Calculations on Pb (I41/amd) with PET-OMat-S (machine-learned potential) yield a cell volume per atom of 33.2 Å³ per atom. In experiments on Pb (Fm-3m), the volume is 30.32 Å³/atom (diffraction).

Calculations on Ta3VO10 (No. 6) with PET-OMAD-S+D3(BJ) (machine-learned potential) (remark: without LO-TO splitting) yield an ω_max(Γ) of 947 cm^-1.

With MS2, we obtain for PtSn4 (No. 68) (uniaxial strain ∥ [001]: -3%) a DOS within ~0.2 eV of E_F of 0.368 states/eV per atom.

Calculations on rock-salt caesium fluoride with r²SCAN yield a m_e* of 0.42 m_0.

With PET-OMat-S (machine-learned potential), we obtain for TaMo2Cu2Al6 (No. 8) a ΔH_f of -0.15 eV/atom.

With GGA-PBEsol, we obtain for CdZnW2O8 (P2) (-3% biaxial strain in the (001) plane, other dimensions held) a ΔE vs. the undeformed cell of 22.96 meV atom⁻¹ and a mean in-plane stress σ_∥ (positive = tensile) of -10.83 GPa.

Calculations on B20 RuGe (P213) (at 4 GPa) with r²SCAN yield a cell volume per atom of 14.0 Å³ per atom.

With GGA-PBEsol, we obtain for Sc5GaN6 (No. 12) a calculated E_g of 0.30 eV.

Calculations on anatase titanium(IV) oxide (No. 141) (biaxially strained by +2% in the (001) plane, cell otherwise fixed) with PET-OMat-S (machine-learned potential) (remark: without LO-TO splitting) yield an ω_max(Γ) of 555 cm^-1. As measured, unstrained TiO2 (anatase, I41/amd) has a highest zone-centre phonon of 639 cm⁻¹ (powder, Raman).

Calculations on Cd7S5Se2 (R3m) with Stillinger-Weber (force field) yield a bulk modulus of 59 GPa.

With GGA-PBE, we obtain for GeSnO3 (Pm-3m) a ΔH_f of -0.84 eV/atom.

Calculations on VTaCSi (R3m) (+2% uniaxial strain along [0001]) with GGA-PBE yield a cell volume per atom of 13.1 Å³ per atom.